Computed values

SevenNet-l3i5 (machine-learned potential) gives Ba2RuPbO6 [P4/mmm] an average volume per atom of 15 Å³ per atom.

PET-OMAD-S (machine-learned potential) gives sudburyite (palladium antimonide) [P6_3/mmc] (external pressure of 2 GPa) an average volume per atom of 20 Å³ per atom. In experiments on PdSb (P63/mmc) at ambient pressure, the volume is 20.10 Å³/atom (diffraction).

PET-OMAD-S (machine-learned potential) predicts that gallium phosphide (GaP) [R-3m] (biaxially strained by +2% in the (11-20) plane) has an average volume per atom of 21 Å³ per atom. As measured, unstrained GaP (F-43m) has a volume of 20.24 Å³/atom (diffraction).

PET-MAD-S 1.6 (machine-learned potential) predicts that cadmium cobaltite (CdCo2O4) [Pmmn] has an average volume per atom of 11 Å³ per atom.

PBE gives ZrV3O8 [C2/m] an average volume per atom of 11 Å³ per atom.

rigid-ion Morse (force field) predicts that β-tridymite silica has an average volume per atom of 17 Å³ per atom. In the lab, SiO2 (P63/mmc) shows a volume of 15.23 Å³/atom (diffraction).

r2SCAN predicts that In2GaN3 [P3m1] has an average volume per atom of 14 Å³ per atom.

MACE-MPA-0 (machine-learned potential) predicts that In3GaO6 [R3] (-2.4% biaxial strain in the (0001) plane) has an average volume per atom of 12 Å³ per atom.

PET-OMat-S (machine-learned potential) predicts that MnCo3 [Pm-3m] has an average volume per atom of 10 Å³ per atom.

PBEsol predicts that K6ZnS4 [P6_3mc] ([11-20] axis strained uniaxially by -1.5%) has an average volume per atom of 28 Å³ per atom.

PET-MAD-S 1.6+D3(BJ) (machine-learned potential) gives cubic perovskite cesium lead iodide (external pressure of 2 GPa) an average volume per atom of 45 Å³ per atom. Measurements on CsPbI3 (Pnma) at ambient pressure find a volume of 44.39 Å³/atom (293 K, diffraction).

PBEsol gives AlCd2InO5 [P6_3/mmc] an average volume per atom of 14 Å³ per atom.